Computed values

We ran PET-OMAD-S+D3(BJ) (machine-learned potential) on zinc-blende boron monoarsenide (+1% strain applied along the [001] axis) and found that its V/N is 13.4 Å³/atom. Measurements on unstrained BAs (F-43m) find a volume of 13.63 Å³/atom (diffraction).
When NiO3Zr (space group R-3) is calculated with HSE06, the V/N is 11.4 Å³/atom.
We ran r²SCAN on beta-gallium sesquioxide (space group C2/m) ((001) in-plane biaxial strain of -1.5%) and found that its V/N is 10.4 Å³/atom. Experimentally, unstrained Ga2O3 (C2/m) has a volume of 10.44 Å³/atom (273 K, diffraction).
We ran HSE06 on C2HfSiTa2 (space group I4mm) and found that its V/N is 14.4 Å³/atom.
When CuPd (space group P-6m2) is calculated with PBEsol, the V/N is 13.1 Å³/atom. Experimentally, CuPd (Pm-3m) has a volume of 13.34 Å³/atom (diffraction).
When A15 Mo3Sn (space group Pm-3n) ((001) in-plane biaxial strain of -1%) is calculated with TM, the V/N is 16.2 Å³/atom.
When CdS2SeZn2 (space group Cmc21) is calculated with Stillinger-Weber (force field), the V/N is 22.5 Å³/atom.
When Mg3Ir2RhSi3 (space group P-62m) is calculated with HSE06, the V/N is 14.5 Å³/atom.
We ran r²SCAN on K3O4F (space group I4/mmm) and found that its V/N is 17.2 Å³/atom.
When InSbSn (space group P3m1) (+1.5% strain applied along the [0001] axis) is calculated with PBEsol, the V/N is 28.5 Å³/atom.
When Au2MgMnN2Pd4 (space group I4/mmm) is calculated with HSE06 (remark: not the ground state), the V/N is 13.9 Å³/atom.
We ran HSE06 on Al2Na2Po3Te (space group Fmm2) and found that its V/N is 30.9 Å³/atom.